Within PBEsol, LaNi4Ga2Al (R-3m) is found to have a density of 7.623 g/cm³, an average nearest-neighbor distance of 2.461 Å, an a of 4.023 Å, a c of 25.18 Å and an average La-site bond length (14 nearest neighbors) of 3.201 Å.

Within LDA, AuIn₂BiSe₂ (#119) is found to have a density of electronic states g(E) within roughly 0.2 eV on either side of the Fermi level of 0.196 states/eV per atom.

Within r2SCAN+D4, carbon dioxide phase III (2 GPa) is found to have a cell volume per atom of 12.1 Å3/atom. In experiments on CO2 (Pa-3) at ambient pressure, the volume is 14.82 Å³/atom (150 K, diffraction).

SrVF₆ (#225) (in the unit cell of SrMoF₆) was studied in r²SCAN, where its net spin moment equals 0.12 μ_B/atom.

C2N2O6S2 (C2/c) (at 1.5 GPa) was studied in HSE06+D3(BJ) (remark: without LO-TO splitting), where its maximum zone-center phonon frequency (no LO-TO splitting) equals 1790 cm⁻¹.

C₃H₃N₇S₃ (#2) was studied in r2SCAN+D4 (remark: doubtful), where its electron effective mass m* equals 1.40 mₑ.

C4H2N4S4 (C2/c) (at 3 GPa) was studied in LDA (remark: doubtful), where its electron effective mass m* equals 2.03 mₑ.

Within r2SCAN+rVV10, CF₄ (carbon tetrafluoride) (#36) is found to have an electron effective mass m* of 0.68 mₑ.